DFT results

r²SCAN run on K5Mo2O8(OH)·H2O (#11) finished: volume = 17.3 Å³/atom
rev-vdW-DF2 run on AlSbTe3 (P-3m1) finished: volume = 33.2 Å³/atom
r²SCAN run on AgMg4GaS6 (P3) finished: volume = 22.4 Å³/atom
r²SCAN+rVV10 run on Y3Bi5O8I8 (#35) finished: volume = 24.2 Å³/atom
r²SCAN run on TiNb2Co2NiSi3 (#14) finished: volume = 13.1 Å³/atom
r²SCAN run on Na2IrN (#164) finished: volume = 17.6 Å³/atom
r²SCAN run on W2MoGaSi5 (C2) finished: volume = 13.6 Å³/atom
r²SCAN run on Mn2Ga2S5 (P-3m1) finished: volume = 20.3 Å³/atom
r²SCAN run on La2ZnO4 (#139) finished: volume = 14.6 Å³/atom
r²SCAN+rVV10 run on Nb3MoTe6OF23 (#1) finished: volume = 17.7 Å³/atom
r²SCAN+U run on WO3 (#175) finished: volume = 14.3 Å³/atom [expt.: WO3 (P21/c): volume = 13.24 Å³/atom (diffraction)]
GGA-PBEsol run on NaZr2Nb2Ge2O (#129) finished: volume = 17.6 Å³/atom
r²SCAN run on BaPdSe (#198) finished: volume = 27.1 Å³/atom
r²SCAN+rVV10 run on Sc2Ni2SnTe (#122) finished: volume = 18.6 Å³/atom
r²SCAN+rVV10 run on Y7SbI24 (#146) finished: volume = 42.1 Å³/atom
r²SCAN run on CaPd3O4 (#223) finished: volume = 12.0 Å³/atom [expt.: volume = 11.86 Å³/atom (diffraction)]